Mn3FeNi2 (space group P4/mmm), -1.5% biaxial strain in the (110) plane
functional: PBEsol
magnetization M: 1.93 μ_B/atom

Ba4Zn intermetallic (space group No. 87)
functional: r2SCAN
lattice parameter a: 11.00 Å
cell length c: 4.213 Å
crystallographic density Dx: 4.003 g cm⁻³
mean nearest-neighbour (NN) spacing: 3.504 Å

Al3InS6 (space group Cm)
functional: r2SCAN
cell volume per atom: 25.6 Å3/atom

BaRh3Ge2 (space group P6/mmm)
functional: SOGGA
cell volume per atom: 17.6 Å3/atom

ordered CaSi0.5Ge1.5O5 (space group No. 2)
functional: PBEsol
hole eff. mass (directional harmonic avg.): 2.550 m_0
G_Hill: 70.10 GPa
isotropic Young's modulus in the Voigt–Reuss–Hill (VRH) scheme: 179.3 GPa
max. Γ phonon freq. (computed cell): 868.8 cm-1
formation energy referenced to the C2/c phases of CaGe2O5 and CaSi2O5: 21.80 meV per atom
Poisson's ratio νH in the Hill approximation: 0.279

lanthanum lutetium oxide (space group No. 156)
functional: PBEsol
lowest q = 0 optical phonon frequency ν_opt (minus sign if imaginary): 99.62 cm-1
isotropic average of the lattice thermal conductivity tensor at 300 K: 4.149 W/m·K
κ_lat ⊥ c at 300 K: 4.096 W/m·K
lattice thermal conductivity κL along c at 300 K: 4.253 W/m·K
isotopically pure lattice thermal conductivity κ_pure at 300 K, averaged over x, y and z: 4.149 W/m·K

Ta2CoIr3 intermetallic (space group No. 166)
functional: SevenNet-0 (machine-learned potential)
E_form: -0.42 eV atom⁻¹

delafossite CoPdO2, -0.8% biaxial strain in the (10-10) plane
functional: r2SCAN
out-of-plane strain normal to (10-10): 0.674 %

V6AlZn intermetallic (space group No. 38)
functional: PBEsol
lowest q = 0 optical phonon frequency ν_opt (minus sign if imaginary): 91.45 cm-1
electron-phonon coupling constant λ: 0.592
electron mean free path λ (300 K): 1.886 nm

ordered Cs0.2K0.8H (space group No. 12), -1% biaxial strain in the (001) plane
functional: MACE-MPA-0 (machine-learned potential)
elastic strain energy: 0.579 meV per atom
average in-plane stress (σxx + σyy)/2 (tensile > 0): -0.385 GPa

SrAu2 intermetallic (space group No. 227)
functional: PBEsol
cell volume per atom: 22.1 Å3/atom
expt.: SrAu2 (Imma): volume = 24.15 Å³/atom (diffraction)

LuZnAl intermetallic (space group No. 74)
functional: PET-OMAD-S (machine-learned potential)
lowest q = 0 optical phonon frequency ν_opt (minus sign if imaginary): 94.65 cm-1

barium strontium aluminum arsenide Ba2SrAl2As4 (space group No. 12), on the lattice of Ba2CaAl2As4
functional: HSE03
calculated band-gap energy: 0.57 eV

Zr2HfSSe5 (space group No. 8)
functional: HSE06+D3
calculated band-gap energy: 1.16 eV

strontium aluminum gallium germanide SrAl2GaGe (space group No. 44)
functional: r2SCAN
cell volume per atom: 21.9 Å3/atom

Ga3In2P3S3 (space group No. 25)
functional: PBEsol
E_form: -0.46 eV atom⁻¹

Ga2BP3 (space group No. 36), +0.75% uniaxial strain along [010]
functional: PBEsol
elastic strain energy: 0.569 meV per atom
uniaxial stress (tension positive): 1.450 GPa

zirconium titanium arsenide ZrTiAs (space group No. 139)
functional: r2SCAN
remark: without LO-TO splitting
highest optical phonon frequency at Γ: 351 cm-1

TaMo intermetallic (space group No. 74)
functional: r2SCAN
intrinsic resistivity at 300 K: 6.8 μΩ cm

Nb5Zn intermetallic (space group No. 189)
functional: PBEsol
average DOS within approximately ±0.2 eV of the Fermi level: 1.285 states/eV per atom
free-carrier plasma energy averaged over all directions: 4.250 eV
Drude plasma frequency for light polarized in the basal plane: 4.383 eV
Drude plasma frequency for light polarized along c: 3.972 eV
directionally averaged resistivity–mean free path product: 8.851 10⁻¹⁶ Ω m²
basal-plane ρλ: 8.573 10⁻¹⁶ Ω m²

Lu2CdSiO6 (space group No. 148)
functional: PBEsol
cell volume per atom: 11.5 Å3/atom

GeTe3 (space group No. 123)
functional: r2SCAN
remark: doubtful
average DOS within approximately ±0.2 eV of the Fermi level: 0.377 states/eV per atom
mean magnitude of the group velocity on the Fermi surface: 11.27 10⁵ m/s

ordered NaMg0.5Hg0.5F3 (space group No. 146)
functional: PET-MAD-S 1.6 (machine-learned potential)
c44: 20.59 GPa
Poisson's ratio νH in the Hill approximation: 0.351
vL (polycrystal): 4.255 km/s
shear sound speed (polycrystalline): 2.039 km/s
θD from the mean sound velocity: 288.4 K

VHfSi2O7 (space group No. 5), at 3 GPa
functional: BEEF-vdW
magnetization M: 0.27 μ_B/atom

scandium carbide Sc3C2 (space group No. 12)
functional: PET-MAD-S 1.6 (machine-learned potential)
remark: doubtful: it relaxed to a cell whose proportions differ from the given one's by over 8%
cell volume per atom: 15.5 Å3/atom

CdS (space group P42/mnm), -3.6% uniaxial strain along [110]
functional: r2SCAN
lowest q = 0 optical phonon frequency ν_opt (minus sign if imaginary): 10.07 cm-1
average high-frequency dielectric constant: 5.203
direction-averaged n(0): 2.281
expt.: unstrained CdS (P63mc): refractive index = 2.44 (single crystal, at 633 nm, light polarisation listed as parallel, [100] acoustic wave); unstrained CdS (wurtzite, P63mc): electronic permittivity = 5.4

Cu5NiCo2 (space group I4/mmm)
functional: PBEsol
cell volume per atom: 11.0 Å3/atom

ordered Hg0.4Zn0.6Se0.8Te0.2 (space group No. 160), at 8 GPa
functional: PBEsol
calculated band-gap energy: 0.00 eV

Ni4Mg2In5Sn intermetallic (space group No. 111)
functional: PBEsol+DMFT
highest long-lived on-site d-electron moment in the paramagnetic (PM) phase: 0.043 μB
largest instantaneous d-shell magnetic moment: 0.925 μB
mass enhancement factor: 1.136

BiLuO2I2 (space group No. 99)
functional: rVV10
E_form: -2.06 eV atom⁻¹

Pt3Au2 intermetallic (space group No. 164)
functional: HSE06
lowest q = 0 optical phonon frequency ν_opt (minus sign if imaginary): 21.41 cm-1

KTaO3 (space group Pm-3m), +2% uniaxial strain along [111], other dimensions held
functional: DD-r2SCANH
calculated smallest valence-to-conduction band gap at the same k-point: 4.731 eV
expt.: unstrained KTaO3 (Pm-3m): smallest direct gap = 4.35 eV (single crystal, spectroscopic ellipsometry)